DFT results

formula  symmetry  measured  theory  mean atomic volume [Å3/atom]
antifluorite PbMg2  -  volume = 26.38 Å³/atom (293 K, diffraction)  PBEsol  26.6
brownmillerite Co2Sr2O5  Ima2  volume = 13.36 Å³/atom (diffraction)  revTPSS  13.0
monoclinic Pt3Ta  P2_1/m  volume = 15.35 Å³/atom (diffraction)  PBE  15.9
rhombohedral Cr2S3O12  R-3  volume = 12.30 Å³/atom (diffraction)  PBE  12.8
thio-LISICON Li4GeS4  -  volume = 18.59 Å³/atom (diffraction)  r2SCAN  18.7
rocksalt MgS  Fm-3m  volume = 17.61 Å³/atom (diffraction)  MACE-MPA-0 (a learned potential that was trained on PBE), at its own relaxed structure and not DFT's  17.7
RbPb2Br5  I4/mcm  volume = 32.05 Å³/atom (diffraction)  vdW-DF3-opt2  31.6
ZrSnS3  Pnma  volume = 23.63 Å³/atom (295 K, diffraction)  BEEF-vdW  25.9
perovskite ScPrO3  -  volume = 13.01 Å³/atom (298 K, diffraction)  HSE06+D3  12.8
B2 ScRu  Pm-3m  volume = 16.43 Å³/atom (diffraction)  HSE06  16.2
epsilon-SnCu3  Cmcm  volume = 14.29 Å³/atom (293 K, diffraction)  revPBE+D3  13.5
orthorhombic Th2Cu3K3S7  Cmcm  Th2Cu3K3S7 (Pbcn): volume = 23.32 Å³/atom (273 K, diffraction)  B3LYP  25.3
tetragonal SnVRh2  I4/mmm  volume = 15.04 Å³/atom (diffraction)  LDA  14.4
rocksalt TmAs  -  volume = 23.28 Å³/atom (diffraction)  r2SCAN  23.4
MoSi2-type CuHf2  I4/mmm  volume = 18.64 Å³/atom (diffraction)  BLYP  19.5
Zr2Ga  I4/mcm  volume = 20.39 Å³/atom (diffraction)  vdW-DF2  21.7
NaCl-type YbP  -  volume = 21.39 Å³/atom (diffraction)  HSEsol  21.6
tetragonal AuCsCl3 perovskite  I4/mmm  volume = 30.49 Å³/atom (diffraction)  RPBE  39.3
hexagonal Ca5P3O12F  P6_3/m  volume = 12.47 Å³/atom (diffraction)  vdW-DF-cx  12.4
tetragonal Cu2Sc  I4/mmm  -  SCAN  14.7
Cu3CdTi4O12  Im-3  volume = 10.09 Å³/atom (diffraction)  HSEsol  9.8
orthorhombic AlLa  Cmcm  -  r2SCANh  26.6
gamma′-Ni3Al  Pm-3m  -  r2SCANh  10.9
cubic Laves phase Co2Zr  -  volume = 13.89 Å³/atom (diffraction)  PBE+D3  13.2